Simulation summary

Calculations on orthorhombic PdTeS (space group Pca2₁) with DFT-PBEsol yield a volume of 21.3 Å³/atom.

With PET-OMat-S (machine-learned potential), we obtain for RbAgC2N2 (space group R-3) a volume of 27.8 Å³/atom.

Measurements on LiSbO3 (Pnna) find a volume of 10.78 Å³/atom (diffraction). Calculations on rhombohedral LiSbO₃ (space group R3̄) with SevenNet-l3i5 (machine-learned potential) yield a volume of 11.8 Å³/atom.

With PBE+D3(BJ), we obtain for monoclinic SnMoSe₄ (space group P2₁/m) a volume of 22.6 Å³/atom.

With rev-vdW-DF2, we obtain for monoclinic ZrSSe (space group C2/m) a volume of 24.0 Å³/atom.

Calculations on orthorhombic AlInN₂ (space group Pmc2₁) with DFT-PBEsol yield a volume of 12.8 Å³/atom.

Calculations on monoclinic Li₂ZnSiGeO₆ (space group P2) with PBE+D3 yield a volume of 13.7 Å³/atom.

With DFT (LDA), we obtain for tetragonal In₄AsP₂Sb (space group P4̄2m) a volume of 27.2 Å³/atom.

In the lab, MgF2 (P42/mnm) shows a volume of 10.73 Å³/atom (diffraction). Calculations on fluorite MgF2 (space group Fm-3m) with DFT-PBEsol yield a volume of 10.0 Å³/atom.

When MgIn (P4/mmm) is measured, the volume is 23.03 Å³/atom (diffraction). Calculations on L10 MgIn with MACE-MPA-0 (machine-learned potential) yield a volume of 23.5 Å³/atom.

With PET-OMAD-S (machine-learned potential), we obtain for luzonite-type InGa3P4 (space group P-43m) a volume of 21.4 Å³/atom.

With SevenNet-l3i5 (machine-learned potential), we obtain for monoclinic Mg₂SnGe₅O₈ (space group Pm) a volume of 14.0 Å³/atom.

With DFT-PBEsol, we obtain for monoclinic In₃GaSc₂N₆ (space group Cm) a volume of 14.3 Å³/atom.

Calculations on hexagonal TaNbC₂ (space group P6̄m2) with DFT-PBE yield a volume of 11.6 Å³/atom.

With DFT-PBEsol, we obtain for tetragonal Ca₂ZrRuO₆ (space group I4/m) a volume of 12.1 Å³/atom.

With DFT (LDA), we obtain for triclinic InAl₅N₃P₃ (space group P1) a volume of 15.2 Å³/atom.

Calculations on monoclinic Ga₃Al₃As₅P (space group Cm) with GFN1-xTB (tight binding) yield a volume of 22.6 Å³/atom.

When TiS2 (P-3m1) is measured, the volume is 19.14 Å³/atom (diffraction). Calculations on trigonal TiS₂ (space group P3̄m1) with PBE+D3(BJ) yield a volume of 17.9 Å³/atom.

With PET-OMat-S (machine-learned potential), we obtain for orthorhombic PtPd₃Ge₄ (space group Cmc2₁) a volume of 16.7 Å³/atom.

With MACE-MPA-0 (machine-learned potential), we obtain for Sr2MgWO6 (space group I4/m) a volume of 12.9 Å³/atom.

With r2SCAN+D3(BJ)-ATM, we obtain for trigonal In₃Ga₅Te₂Se₂S₄ (space group P3m1) a volume of 26.3 Å³/atom.

As measured, KF (Fm-3m) has a volume of 19.11 Å³/atom (diffraction). Calculations on rock-salt KF with PET-OMat-S (machine-learned potential) yield a volume of 19.9 Å³/atom.

Calculations on rhombohedral Li₂TaNbO₆ (space group R3) with PET-MAD-S 1.6+D3(BJ) (machine-learned potential) yield a volume of 10.3 Å³/atom.

With PET-OMat-S (machine-learned potential), we obtain for cubic Si₃Ge₅ (space group P4̄3m) a volume of 22.4 Å³/atom.